{"compound": "monoclinic Ir2W2PO9", "space_group": "Cm", "system": "large pair separation", "method": "DFT-r2SCAN", "a-axis length [Å]": 13.54, "b-axis length [Å]": 7.504, "c-axis lattice parameter [Å]": 8.712, "minimum P–P separation [Å]": 4.634}
{"compound": "rhombohedral NaMo6Se8", "space_group": "R-3", "method": "DFT-r2SCAN", "a-axis length [Å]": 9.708, "c-axis lattice parameter [Å]": 11.81, "observed": "a = 9.572, c = 11.716 Å (300 K, diffraction)"}
{"compound": "trigonal ordered Zn0.9375Cd0.0625S0.625Te0.375", "space_group": "P3m1", "system": "pair arrangement: intermediate", "method": "DFT-HSE06", "a-axis length [Å]": 8.106, "c-axis lattice parameter [Å]": 26.49, "minimum Cd–Cd separation [Å]": 5.597}
{"compound": "cubic SnO2", "space_group": "Pa-3", "system": "Rh_Sn, substitution level 1/16", "method": "DFT-r2SCAN", "a-axis length [Å]": 5.088, "average of the 6 shortest interatomic distances from the doping site [Å]": 2.018, "change in cell volume per atom [%]": -0.761}
{"compound": "trigonal Sr3RuFe2O9", "space_group": "P-3m1", "system": "Co_Fe, substitution level 1/6", "method": "DFT-r2SCAN", "a-axis length [Å]": 5.477, "c-axis lattice parameter [Å]": 6.721, "average of the 6 shortest interatomic distances from the doping site [Å]": 1.914, "change in cell volume per atom [%]": -0.924}
{"compound": "Fe2Co2PtNi7", "space_group": "P4/mmm", "system": "Pb substituting for Pt, 1 in 4", "method": "DFT-r2SCAN", "a-axis length [Å]": 3.564, "c-axis lattice parameter [Å]": 10.72, "average of the 12 shortest interatomic distances from the doping site [Å]": 2.626, "change in cell volume per atom [%]": 1.051}
{"compound": "OsO2Cl2", "system": "F_Cl in a sheet, substitution level 1/8", "method": "DFT-PBEsol", "a-axis length [Å]": 3.693, "thickness between the outermost atoms [Å]": 4.647, "average distance from the dopant atom to the nearest neighboring atom [Å]": 1.906, "change in the in-plane area per atom [%]": -0.072}
{"compound": "BaPbZr2O6", "space_group": "Cm", "system": "S substituting for O (site 4 of 4), 1 in 18", "method": "DFT-r2SCAN", "a-axis length [Å]": 5.893, "b-axis length [Å]": 5.853, "c-axis lattice parameter [Å]": 9.058, "average of the 2 shortest interatomic distances from the doping site [Å]": 2.539, "change in cell volume per atom [%]": 5.651}
{"compound": "triclinic ordered RbAsS0.5Se1.5", "space_group": "P1", "system": "Sn_As (site 1 of 2), substitution level 1/8", "method": "DFT-HSE06", "a-axis length [Å]": 6.798, "b-axis length [Å]": 6.923, "c-axis lattice parameter [Å]": 7.043, "average of the 4 shortest interatomic distances from the doping site [Å]": 2.657, "change in cell volume per atom [%]": 2.105}
{"compound": "tetragonal Fe2ZnAl", "space_group": "I-4m2", "method": "DFT-r2SCAN", "a-axis length [Å]": 3.639, "c-axis lattice parameter [Å]": 7.676, "density ρ [g/cm3]": 6.668, "average nearest-neighbor distance [Å]": 2.573, "shortest nearest-neighbor distance [Å]": 2.573}
{"compound": "triclinic Ba2CN2BrI", "space_group": "P1", "method": "DFT-HSE06", "a-axis length [Å]": 4.683, "b-axis length [Å]": 5.650, "c-axis lattice parameter [Å]": 8.640, "density ρ [g/cm3]": 4.182, "average nearest-neighbor distance [Å]": 2.289, "average distance between I and its 4 nearest neighbours [Å]": 3.532}
{"compound": "tetragonal PbSnTe2", "space_group": "P4/mmm", "method": "DFT-r2SCAN", "a-axis length [Å]": 4.565, "c-axis lattice parameter [Å]": 6.456, "density ρ [g/cm3]": 7.172, "average nearest-neighbor distance [Å]": 3.228, "average distance between Te and its 6 nearest neighbours [Å]": 3.228}
{"compound": "BaB2HfO6", "space_group": "R-3", "method": "DFT-r2SCAN", "a-axis length [Å]": 5.161, "c-axis lattice parameter [Å]": 16.82}
{"compound": "monoclinic Al4Zr2C5", "space_group": "C2/m", "system": "Li_Al (site 2 of 2), substitution level 1/12", "method": "DFT-r2SCAN", "a-axis length [Å]": 5.808, "b-axis length [Å]": 3.353, "c-axis lattice parameter [Å]": 13.82, "average of the 4 shortest interatomic distances from the doping site [Å]": 2.205, "change in cell volume per atom [%]": 0.724}
{"compound": "GeBi2Te4", "space_group": "R-3m", "system": "K substituting for Bi, 1 in 8", "method": "r²SCAN+rVV10", "a-axis length [Å]": 4.311, "c-axis lattice parameter [Å]": 41.98, "average of the 6 shortest interatomic distances from the doping site [Å]": 3.305, "change in cell volume per atom [%]": -1.054}
{"compound": "hexagonal MgAg6Bi", "space_group": "P-6m2", "system": "Cd_Ag (site 2 of 2), substitution level 1/18", "method": "DFT-r2SCAN", "a-axis length [Å]": 6.057, "c-axis lattice parameter [Å]": 4.797, "average of the 12 shortest interatomic distances from the doping site [Å]": 3.025, "change in cell volume per atom [%]": 0.938}
{"compound": "triclinic In5Al2P7", "space_group": "P1", "system": "Sn_Al (site 1 of 2), substitution level 1/4", "method": "DFT-r2SCAN", "a-axis length [Å]": 4.150, "b-axis length [Å]": 7.105, "c-axis lattice parameter [Å]": 12.31, "average of the 4 shortest interatomic distances from the doping site [Å]": 2.584, "change in cell volume per atom [%]": 2.348}
{"compound": "cubic perovskite SrSiO3", "method": "DFT-r2SCAN", "a-axis length [Å]": 3.658}
{"compound": "orthorhombic SrCaAuSi3", "space_group": "Fmmm", "system": "Sb_Si (site 1 of 2), substitution level 1/12", "method": "DFT-r2SCAN", "a-axis length [Å]": 8.374, "b-axis length [Å]": 9.121, "c-axis lattice parameter [Å]": 14.47, "average of the 3 shortest interatomic distances from the doping site [Å]": 2.591, "change in cell volume per atom [%]": 2.540}
{"compound": "CsAuF4", "space_group": "C2/m", "system": "Co substituting for Au (site 2 of 2), 1 in 4", "method": "DFT-r2SCAN", "a-axis length [Å]": 8.496, "b-axis length [Å]": 12.68, "c-axis lattice parameter [Å]": 5.376, "average of the 4 shortest interatomic distances from the doping site [Å]": 1.817, "change in cell volume per atom [%]": -1.186}
{"compound": "trigonal TaFeB", "space_group": "P31m", "system": "O_B (6-fold site), substitution level 1/9", "method": "DFT-PBEsol", "a-axis length [Å]": 5.889, "c-axis lattice parameter [Å]": 3.215, "average of the 6 shortest interatomic distances from the doping site [Å]": 2.119, "change in cell volume per atom [%]": 0.537}
{"compound": "Cu2Ga2Se3Te", "space_group": "C2", "system": "Pb substituting for Ga, 1 in 8", "method": "DFT-r2SCAN", "a-axis length [Å]": 12.86, "b-axis length [Å]": 5.753, "c-axis lattice parameter [Å]": 5.752, "average of the 4 shortest interatomic distances from the doping site [Å]": 2.830, "change in cell volume per atom [%]": 2.816}
{"compound": "rhombohedral ScV2AlO6", "space_group": "R3", "system": "Si_Al, substitution level 1/4", "method": "DFT-r2SCAN", "a-axis length [Å]": 5.040, "c-axis lattice parameter [Å]": 13.68, "average of the 6 shortest interatomic distances from the doping site [Å]": 1.817, "change in cell volume per atom [%]": 0.012}
{"compound": "rhombohedral CoPtF6", "space_group": "R-3", "method": "DFT-r2SCAN", "a-axis length [Å]": 4.987, "c-axis lattice parameter [Å]": 13.66, "observed": "a = 5, c = 13.82 Å (LiSbF6 type, powder)"}
{"compound": "orthorhombic Ti4Pt3NiGe4", "space_group": "Amm2", "system": "Sb_Ge (next to 4 Pt), substitution level 1/8", "method": "DFT-r2SCAN", "a-axis length [Å]": 4.164, "b-axis length [Å]": 8.357, "c-axis lattice parameter [Å]": 11.86, "average of the 4 shortest interatomic distances from the doping site [Å]": 2.617, "change in cell volume per atom [%]": 1.863}
{"compound": "orthorhombic Fe5PtPdNi3", "space_group": "Amm2", "method": "DFT-PBEsol", "a-axis length [Å]": 3.650, "b-axis length [Å]": 3.616, "c-axis lattice parameter [Å]": 17.93, "density ρ [g/cm3]": 10.62, "average nearest-neighbor distance [Å]": 2.523, "shortest nearest-neighbor distance [Å]": 2.452}
{"compound": "trigonal ordered InP0.25As0.25Sb0.5", "space_group": "P3m1", "system": "Bi_As, substitution level 1/4", "method": "DFT-r2SCAN", "a-axis length [Å]": 4.462, "c-axis lattice parameter [Å]": 14.69, "average of the 4 shortest interatomic distances from the doping site [Å]": 2.859, "change in cell volume per atom [%]": 1.892}
{"compound": "hexagonal W2MoTe6", "space_group": "P-6m2", "method": "r²SCAN+rVV10", "a-axis length [Å]": 3.538, "c-axis lattice parameter [Å]": 22.04}
{"compound": "hexagonal ZnTe", "space_group": "P6_3mc", "system": "Au_Zn, substitution level 1/18", "method": "DFT-r2SCAN", "a-axis length [Å]": 4.313, "c-axis lattice parameter [Å]": 7.112, "average of the 4 shortest interatomic distances from the doping site [Å]": 2.710, "change in cell volume per atom [%]": 0.172}
{"compound": "trigonal ordered Hf0.8Zr0.2S1.8Se0.2", "space_group": "P3m1", "method": "r²SCAN+D3(BJ)", "a-axis length [Å]": 3.650, "c-axis lattice parameter [Å]": 29.52}
{"compound": "rhombohedral Gd7RuI12", "space_group": "R-3", "method": "DFT-PBEsol", "a-axis length [Å]": 15.47, "c-axis lattice parameter [Å]": 10.66}
{"compound": "monoclinic ordered YTa0.5Nb0.5O4", "space_group": "Cm", "system": "vanadium substituting for Ta, substitution level 1/4", "method": "DFT-HSE06", "a-axis length [Å]": 13.36, "b-axis length [Å]": 3.993, "c-axis lattice parameter [Å]": 7.062, "average of the 6 shortest interatomic distances from the doping site [Å]": 1.944, "change in cell volume per atom [%]": -0.547}